NaBiF6 (R-3): calculated and measured properties

Lattice constant a
- calculated, r²SCAN: 5.31 Å
- calculated, GGA-PBEsol: 5.452 Å
- expt.: 5.47 Å (powder)
- expt.: 5.468 Å (powder XRD)

Volume
- calculated, r²SCAN+rVV10: 14.72 Å³/atom
- calculated, LDA: 13.98 Å³/atom
- calculated, PET-MAD-S 1.6 (machine-learned potential): 15.53 Å³/atom
- calculated, PBEsol+D3(BJ): 15.12 Å³/atom
- calculated, HSEsol: 17.71 Å³/atom
- calculated, r²SCAN: 15.65 Å³/atom
- calculated, GGA-PBEsol: 16.47 Å³/atom
- calculated, HSE: 18.66 Å³/atom
- calculated, GGA-PBE: 18.92 Å³/atom
- calculated, SevenNet-0 (machine-learned potential): 17.81 Å³/atom
- expt.: 16.36 Å³/atom (diffraction)

Lattice constant c
- calculated, GGA-PBEsol: 15.36 Å
- calculated, r²SCAN: 15.37 Å
- expt.: 15.16 Å (powder XRD)